Task: estimate the revM11 result for ZnSnSSe [P6<sub>3</sub>mc] (-0.5% isotropic strain within the (0001) plane).
Answer: calculated min. direct gap 5.430 eV

Q: What does DFT-PBEsol give for InMoN<sub>2</sub> [R-3m]?
A: The average volume per atom is 13 Å3/atom.

Q: What does DFT (LDA) give for CSe2 [P-3m1]?
A: The mean density of states in a window of roughly ±0.2 eV centred on E<sub>F</sub> is 0.543 states/eV per atom, the average electron speed at the Fermi level is 6.454 10⁵ m/s and the total energy with respect to the Cmce structure is 457.4 meV atom⁻¹.

Q: What does hybrid DFT (HSE06) give for KCuH<sub>3</sub> [P6<sub>3</sub>/mmc] (remark: doubtful: the run may have ended in a false, metastable or unconverged electronic or spin state)?
A: The elastic stiffness constant C<sub>33</sub> is 152.5 GPa and the elastic stiffness constant C<sub>44</sub> is 9.18 GPa.

Task: estimate the DFT (r2SCAN) result for δ-VPO<sub>5</sub> (uniaxial [001] strain of -1%).
Answer: softest optical mode frequency at q = 0 (negative if unstable) -48.83 cm^-1, average electronic part of the relative permittivity 3.789, static refractive index n(0) averaged over directions 1.947 and extraordinary minus ordinary refractive index 0.155

Task: estimate the r2SCAN+D3(BJ) result for ZrSe<sub>2</sub> [R-3m].
Answer: elastic stiffness constant C<sub>33</sub> 34.70 GPa, elastic stiffness constant C<sub>44</sub> 3.95 GPa and ν<sub>H</sub> 0.282

Task: estimate the revPBE0 result for GdLiS<sub>2</sub> [R-3m] (constrained to the GdInS<sub>2</sub> lattice) (remark: doubtful: the k-points may have missed a band edge, or a crossing of bands).
Answer: calculated bandgap energy 3.6 eV

Task: estimate the DSH result for KLuS<sub>2</sub> [R-3m].
Answer: calculated bandgap energy 4.1 eV
Experiment gives it an optical gap of 4.03 eV (at room temperature, by photoluminescence excitation, on Eu-doped single-crystalline platelets).

Task: estimate the N12 result for FeSn4 [P4/mcc] (remark: doubtful).
Answer: mean density of states in a window of roughly ±0.2 eV centred on E<sub>F</sub> 0.464 states/eV per atom

Task: estimate the rVV10 result for Zr<sub>3</sub>Se<sub>2</sub>Te<sub>4</sub> [P-3m1] (-2.25% isotropic strain within the (0001) plane) (remark: doubtful).
Answer: strain energy per atom 7.333 meV atom⁻¹

Q: What does DFT (r2SCAN) give for Ba<sub>2</sub>UCdO<sub>6</sub> [Fm-3m]?
A: The average volume per atom is 16 Å3/atom.

Q: What does DFT (r2SCAN) give for A15 Nb<sub>3</sub>Pt?
A: The a is 5.171 Å, the ρ is 11.38 g cm⁻³, the mean NN distance is 2.662 Å, the d<sub>min</sub>(Pt–first shell) is 2.891 Å and the longest Pt bond length in the first coordination shell is 2.891 Å.
In the lab, it shows a = 5.153 Å and a density of 11.5 g/cm³.

Task: estimate the DFT-PBEsol result for AgHoO2 [R-3m] (remark: not the ground state).
Answer: average volume per atom 14 Å3/atom

Q: What does SevenNet-l3i5 (machine-learned potential) give for HfNbZn<sub>6</sub> [P4/mmm]?
A: The average volume per atom is 16 Å3/atom.

Task: estimate the AK13 result for Sn<sub>2</sub>TiS<sub>4</sub>Se<sub>2</sub> [P3m1].
Answer: harmonic average of the effective mass of holes over crystal directions 0.647 m₀

Q: What does PBEsol+SOC give for MnGe<sub>4</sub> [Fmmm]?
A: The magnetic moment per atom is 0.0 μB per atom.

Task: estimate the hybrid DFT (HSE06) result for Sr<sub>3</sub>Mg<sub>3</sub>In<sub>2</sub>Ga [P-62m].
Answer: calculated bandgap energy 0.0 eV

Task: estimate the GW (G0W0 from r2SCAN) result for 4H-ZnS.
Answer: optical absorption threshold at 10 per micron 4.829 eV, reflectance at 589 nm 16.01 %, index of refraction n for 589 nm light 2.334, absorption index k at 589 nm 0.000, index of refraction n for 193 nm light 3.128 and absorption index k at 193 nm 1.212
Measurements on ZnS (F-43m) find a refractive index of 2.364 (at 600 nm, minimum deviation in a prism).

Task: estimate the DFT (r2SCAN) result for ordered Sn<sub>0.6</sub>Si<sub>0.4</sub> [Imma].
Answer: mean density of states in a window of roughly ±0.2 eV centred on E<sub>F</sub> 0.034 states/eV per atom

Q: What does hybrid DFT (HSE06) give for Cu<sub>8</sub>Al [I4/mmm]?
A: The elastic stiffness constant C<sub>33</sub> is 167.1 GPa, the elastic stiffness constant C<sub>44</sub> is 81.54 GPa, the ν<sub>H</sub> is 0.320, the longitudinal acoustic velocity (polycrystalline average) is 4.940 km s⁻¹, the transverse wave speed c<sub>T</sub> in a polycrystalline solid is 2.540 km s⁻¹ and the Debye temperature derived from elastic moduli is 367.7 K.

Q: What does DFT-PBEsol give for Sr<sub>4</sub>Cd<sub>3</sub>Ga [Pmm2] (remark: without LO-TO splitting)?
A: The highest optical phonon frequency at Γ is 135 cm^-1.

Q: What does DFT-PBEsol give for FeRu<sub>3</sub>Al<sub>12</sub> [Amm2] (-0.75% isotropic strain within the (001) plane)?
A: The strain energy per atom is 1.462 meV atom⁻¹ and the mean biaxial stress (tension positive) is -1.803 GPa.

Q: What does WC give for ordered Mg<sub>1.5</sub>Zn<sub>0.5</sub>Pd [Cmmm] (remark: doubtful: it includes the strain energy of another functional's geometry)?
A: The formation energy from the elements is -0.5 eV per atom.

Q: What does HISS+SOC give for BaSrPd<sub>2</sub>Rh<sub>4</sub>In<sub>8</sub> [P2/m]?
A: The mean density of states in a window of roughly ±0.4 eV centred on E<sub>F</sub> is 0.394 states/eV per atom.

Q: What does HSE06+D3 give for C<sub>3</sub>H<sub>9</sub>ClSi [P2<sub>1</sub>/m]?
A: The electron effective mass m* is 0.55 m₀.

Task: estimate the SG4 result for GaAl<sub>4</sub>N<sub>2</sub>As<sub>3</sub> [I-4m2] (remark: doubtful).
Answer: harmonic average of the effective mass of holes over crystal directions 0.410 m₀

Task: estimate the DFT-PBEsol result for WAu<sub>3</sub> [P6<sub>3</sub>/mmc].
Answer: reflectance at 589 nm 50.02 %, index of refraction n for 589 nm light 3.207, absorption index k at 589 nm 2.823, index of refraction n for 193 nm light 1.364 and absorption index k at 193 nm 2.376

Task: estimate the DFT (r2SCAN) result for Mg<sub>5</sub>ZnSe<sub>3</sub>Te<sub>3</sub> [P3m1] (-0.75% isotropic strain within the (11-20) plane).
Answer: harmonic average of the effective mass of holes over crystal directions 0.410 m₀, strain energy per atom 0.705 meV atom⁻¹ and mean biaxial stress (tension positive) -0.518 GPa

Q: What does SevenNet-0 (machine-learned potential) give for Ti<sub>6</sub>Tl<sub>2</sub>O [Fm-3m]?
A: The bulk modulus B<sub>0</sub> is 139 GPa.

Q: What does DFT-PBEsol give for CuB2SiO6 [No. 148]?
A: The magnetic moment per atom is 0.1 μB per atom.

Task: estimate the PBEsol+DMFT result for YRh<sub>2</sub>Al<sub>2</sub> [I4/mmm].
Answer: calculated bandgap energy 0.0 eV

Q: What does hybrid DFT (HSE06) give for CdSc<sub>2</sub>Zr [P4/mmm] (remark: doubtful: it includes the strain energy of another functional's geometry)?
A: The formation energy from the elements is -0.2 eV per atom.